Computed values

trititanium pentoxide (Ti₃O₅) in C2/m was studied in r2SCAN+DMFT at 600 K with no U on the anions, where its conductivity spectral weight from 0 to 0.5 eV in DMFT, normalised to its band-theory value equals 80 %, its daylight transmittance of a 10 nm film of the metal from dynamical mean-field theory equals 82 %, its share of incident solar energy absorbed by a flat surface in DMFT equals 65.6 %, its optical absorption coefficient α at λ = 5000 nm (DMFT) equals 24.4 per μm, its DMFT reflectance at 5000 nm equals 80 % and its E_g from paramagnetic DMFT optics equals 0.0 eV. As measured, it has a band gap of 0.14 eV. Mo₂O₆V in P4₂/mnm was studied in DFT-r2SCAN, where its shear modulus equals 126 GPa and its elastic modulus equals 325 GPa. Within PBE0, La₂MgO₆Sn in P2₁/c is found to have a calculated direct gap E_g^dir of 6.82 eV, a volumetric mass density of 6.63 g/cc and a ΔE vs. competing phases of -1 meV/atom. Within DFT-r2SCAN, the (11-20) surface of Ta2Ni3Ga in P63/mmc is found to have an electron work function of 4.61 eV.